{"compound": "orthorhombic Al₇N₂P₃As₂", "space_group": "Imm2", "system": "+1% uniaxial strain along [001]", "method": "LAK", "calculated band gap [eV]": 0.8}
{"compound": "Au3Sb4Sn2", "space_group": "P-3m1", "method": "DFT-PBEsol", "mean nearest-neighbour distance [Å]": 2.899, "a-axis length [Å]": 4.719, "cell parameter along the c axis [Å]": 11.88, "average distance from the Sb site to the atoms in its nearest-neighbour shell [Å]": 3.113}
{"compound": "trigonal magnesium zinc oxide MgZn₃O₄", "space_group": "P3m1", "system": "-1% biaxial strain in the (0001) plane", "method": "rigid-ion Morse (force field)", "mean atomic volume [Å^3/atom]": 12}
{"compound": "cubic tantalum tungsten carbide Ta₃WC₄", "space_group": "Pm3̄m", "method": "MACE-MPA-0 (machine-learned potential)", "VRH shear modulus G [GPa]": 192.4, "modulus of elasticity (Hill average) [GPa]": 496.9, "single-crystal elastic constant C11 [GPa]": 735.1, "single-crystal elastic constant C12 [GPa]": 227.3, "single-crystal elastic constant C44 [GPa]": 159.6, "Hill-averaged Poisson ratio": 0.291}
{"compound": "trigonal magnesium tin nitride (MgSnN₂)", "space_group": "P3m1", "method": "DFT-PBEsol", "lowest q = 0 optical phonon frequency ν_opt (minus sign if imaginary) [cm⁻¹]": 125.8}
{"compound": "tetragonal barium strontium hafnium oxide BaSrHf₂O₆", "space_group": "P4/mmm", "system": "-0.8% biaxial strain in the (110) plane", "method": "PET-OMAD-S (machine-learned potential)", "mean atomic volume [Å^3/atom]": 14}
{"compound": "rhombohedral gallium aluminum antimonide Ga₃AlSb₄", "space_group": "R3m", "system": "+1.12% shear strain between [0001] and [1-100]", "method": "DFT (LDA)", "mean nearest-neighbour distance [Å]": 2.625, "shortest bond length from Al to its first coordination sphere [Å]": 2.635, "first-shell Al bond distance (max.) [Å]": 2.654}
{"compound": "rhombohedral lead lanthanum iridium oxide Pb₂LaIrO₆", "space_group": "R3̄", "method": "DFT-PBE", "remark": "doubtful", "DOS within ~0.2 eV of EF [states/eV per atom]": 0.546, "maximum local spin moment [μ_B]": 0.761}
{"compound": "high tridymite (silica)", "system": "+0.8% uniaxial strain along [0001]", "method": "DFT-PBEsol", "remark": "without LO-TO splitting", "highest phonon wavenumber at q = 0 (without LO–TO splitting) [cm⁻¹]": 1234, "experiment": "unstrained SiO2 (P42/mnm): highest zone-centre phonon 966.2 cm⁻¹ (Raman)"}
{"compound": "W₃MoS₇Te", "system": "two-dimensional (2D) nanosheet, -1.2% biaxial strain in its plane", "method": "HSE06@PBE", "remark": "doubtful", "electron affinity [eV]": 3.2}
{"compound": "YGdO3", "space_group": "P3m1", "system": "-1% uniaxial strain along [1-100]", "method": "DFT-PBEsol", "maximum local spin moment [μ_B]": 6.774, "strain-induced change in total energy [meV atom⁻¹]": 0.428, "uniaxial stress (+ tensile, − compressive) [GPa]": -0.973}
{"compound": "cubic dititanium carbide", "method": "DFT-r2SCAN", "bulk modulus K [GPa]": 148}